Computed values

We ran PBEsol on Al2Ga3N2Sb3 [Cm] (remark: without LO-TO splitting) and found that its highest-frequency Γ mode without LO–TO splitting is 581 cm-1. When ordered Ta2W0.5Mo0.5 [P4/mmm] is calculated with PET-MAD-S 1.6 (machine-learned potential) (remark: without LO-TO splitting), the highest-frequency Γ mode without LO–TO splitting is 195 cm-1. We ran PET-OMat-S (machine-learned potential) on Ca3HfZr2N6 [C2/m] (remark: without LO-TO splitting) and found that its highest-frequency Γ mode without LO–TO splitting is 598 cm-1. We ran PBEsol on Co2Hf3Zn3 [P-62m] (remark: without LO-TO splitting) and found that its highest-frequency Γ mode without LO–TO splitting is 213 cm-1. We ran PET-MAD-S 1.6 (machine-learned potential) on Hg2MgSeTe2 [Cm] (remark: without LO-TO splitting) and found that its highest-frequency Γ mode without LO–TO splitting is 273 cm-1. When VCr4Al [P4/mmm] is calculated with PBEsol (remark: without LO-TO splitting), the highest-frequency Γ mode without LO–TO splitting is 364 cm-1. When Co3Ni3Pt [P63/m] is calculated with MACE-MPA-0 (machine-learned potential) (remark: without LO-TO splitting), the highest-frequency Γ mode without LO–TO splitting is 256 cm-1. When OSbYZn [P4/nmm] is calculated with MACE-MPA-0 (machine-learned potential) (remark: without LO-TO splitting), the highest-frequency Γ mode without LO–TO splitting is 419 cm-1. We ran PBEsol on CN2Zr8 [C2/m] (remark: without LO-TO splitting) and found that its highest-frequency Γ mode without LO–TO splitting is 627 cm-1. We ran MACE-MPA-0 (machine-learned potential) on IrRhAl4 [C2/m] (remark: without LO-TO splitting) and found that its highest-frequency Γ mode without LO–TO splitting is 418 cm-1. When AgBa2 [I4/mmm] is calculated with PBEsol (remark: without LO-TO splitting), the highest-frequency Γ mode without LO–TO splitting is 93 cm-1. When InGa4PSb4 [R3m] is calculated with PBEsol (remark: without LO-TO splitting), the highest-frequency Γ mode without LO–TO splitting is 308 cm-1. We ran PBEsol on Co2Mn5 [C2/c] (remark: without LO-TO splitting) and found that its highest-frequency Γ mode without LO–TO splitting is 325 cm-1. When CaNiO3 [I4/mcm] is calculated with PBEsol (remark: doubtful; without LO-TO splitting), the highest-frequency Γ mode without LO–TO splitting is 656 cm-1. We ran MACE-MPA-0 (machine-learned potential) on AlPt2Y [P63/mmc] (remark: without LO-TO splitting) and found that its highest-frequency Γ mode without LO–TO splitting is 293 cm-1. When Sn4Ti7 [R-3m] is calculated with PBEsol (remark: without LO-TO splitting), the highest-frequency Γ mode without LO–TO splitting is 295 cm-1. When BaCuCrTe3 [P21/m] is calculated with MACE-MPA-0 (machine-learned potential) (remark: without LO-TO splitting), the highest-frequency Γ mode without LO–TO splitting is 206 cm-1. When SrCO3 [P21/m] is calculated with PBEsol (remark: without LO-TO splitting), the highest-frequency Γ mode without LO–TO splitting is 1457 cm-1. In the lab, SrCO3 (Pnma) shows a highest zone-centre phonon of 1546 cm⁻¹ (298 K, Raman spectroscopy). When MoS3TeW [Pm] is calculated with PET-OMat-S+D3(BJ) (machine-learned potential) (remark: without LO-TO splitting), the highest-frequency Γ mode without LO–TO splitting is 433 cm-1. When Ag3Te2 [P-421m] is calculated with PET-OMAD-S (machine-learned potential) (remark: without LO-TO splitting), the highest-frequency Γ mode without LO–TO splitting is 160 cm-1. We ran PBEsol on Al4NiSc2Si2 [I4/mmm] (remark: without LO-TO splitting) and found that its highest-frequency Γ mode without LO–TO splitting is 403 cm-1. We ran PET-OMAD-S+D3(BJ) (machine-learned potential) on Al2Br3P3Si2 [P31m] (remark: without LO-TO splitting) and found that its highest-frequency Γ mode without LO–TO splitting is 574 cm-1. We ran PET-MAD-S 1.6 (machine-learned potential) on Ag4Au4Pd [I4/mmm] (remark: without LO-TO splitting) and found that its highest-frequency Γ mode without LO–TO splitting is 140 cm-1. When AuI6Tl [C2/m] is calculated with PBEsol (remark: without LO-TO splitting), the highest-frequency Γ mode without LO–TO splitting is 191 cm-1.